Compound & Symmetry & System & experimental value & Theory & Remark & Result \\
\hline
ZrTa2S2Se4 & P3m1 & - & - & optB88-vdW & - & density of electronic states g(E) within roughly 0.2 eV on either side of the Fermi level 0.636 states/eV per atom \\
YbScRh$_2$Te$_2$ & P$\bar{4}$m2 & (001) in-plane biaxial strain of +0.5% & - & r2SCAN & doubtful: two programs disagree under PBEsol & density of electronic states g(E) within roughly 0.2 eV on either side of the Fermi level 0.542 states/eV per atom \\
C$_{2}$MnN$_{2}$S$_{2}$ & C2/m & spins parallel & C2MnN2S2 (C2/m): ordered moment 4.02 μB (for Mn, 1.5 K, neutron powder diffraction) & B3PW91 & - & largest single-site spin moment (m$_{max}$) 4.469 μB \\
Ni$_4$BGe & P4/mmm & in the unit cell of Ni$_4$BSi & - & PET-OMat-S (machine-learned potential) & - & compression modulus 226 GPa \\